First-principles data

Compound & Symmetry & measured & Method & Result \\
\hline
Au$_{2}$PdMg & #119 & - & r²SCAN & interband part of Im ε(ω) at a photon energy of 3 eV 9.3; interband part of Im ε(ω) at a photon energy of 5 eV 4.9 \\
GaCuFe$_{2}$ & #123 & GaCuFe2 (F-43m): saturation moment per atom 0.9 μB (polycrystal, 5 K, SQUID magnetometry at 5 T) & r2SCAN + SOC & magnetization due to electron spin 1.21 T \\
Ca2Au3InGe4 & P-4m2 & - & r²SCAN & mean atoms-in-molecules (AIM) basin volume for Ca 14.7 Å3; mean atoms-in-molecules (AIM) basin volume for Au 26.3 Å3; mean atoms-in-molecules (AIM) basin volume for In 20.2 Å3; mean atoms-in-molecules (AIM) basin volume for Ge 20.7 Å3 \\
RhZr$_{4}$C$_{2}$ & #63 & - & r²SCAN & shortest Zr–C distance 2.30 Å; shortest Zr–Rh distance 2.60 Å \\